C40 NbSi₂ in P6₂22 by r²SCAN => formation energy from the elements -0.5 eV/atom; vs experiment: formation enthalpy = -32.1 kcal/mol (298 K)
tetragonal Ga₂AlPd₄Sc in P4/mmm by rev-vdW-DF2 (remark: doubtful: it includes the strain energy of another functional's geometry) => formation energy from the elements -0.8 eV/atom
tetragonal BaNa₂SiSe₄ in I4̄2m by SCAN => formation energy from the elements -1.4 eV/atom
orthorhombic TlAgTe in Pnma by r²SCAN+SOC (remark: doubtful: it includes the strain energy of another functional's geometry) => formation energy from the elements -0.2 eV/atom; vs experiment: formation enthalpy = -64 kJ/mol, or -0.22 eV per atom (at 298 K, by electromotive force measurements)
Ta2SiGe in Cmmm by GGA-PBEsol => formation energy from the elements -0.2 eV/atom
monoclinic SnCdK₂S₄ in C2 by r²SCAN => formation energy from the elements -1.0 eV/atom
chalcopyrite CdSnAs2 in I-42d by LDA => formation energy from the elements -0.1 eV/atom; vs experiment: formation enthalpy = -60.7 kJ/mol
orthorhombic CuPt₂Y₂ in Immm by optB88-vdW => formation energy from the elements -1.0 eV/atom